Calculated properties

r2SCAN+U run on rhombohedral manganese platinum fluoride (MnPtF6) (space group R-3, rhombohedral) finished: density = 5.71 g/cc, E_hull (compound itself excluded from the hull) = -39 meV atom⁻¹; vs experiment: density = 5.64 g/cm³ (LiSbF6 type, powder)
r2SCAN run on tetragonal manganese beryllium silicide (Mn9Be5Si13) (space group I4mm, tetragonal) finished: formation energy per atom = -0.26 eV per atom
r2SCAN run on tetragonal lithium lanthanum hydride (LiLa2H4) (space group I4/mmm, tetragonal) finished: average volume per atom = 13.4 Å^3/atom
r2SCAN+U run on tetragonal LaMnSbO (space group P4/nmm, tetragonal) finished: site magnetic moment (max.) = 4.35 μ_B, μ_0M = 0.00 T, FM stabilisation energy against the most favourable competing order = -248.9 meV per magnetic atom; vs experiment: ordered moment = 3.45 μB (for Mn, at about 2 K, by neutron diffraction, on a powder)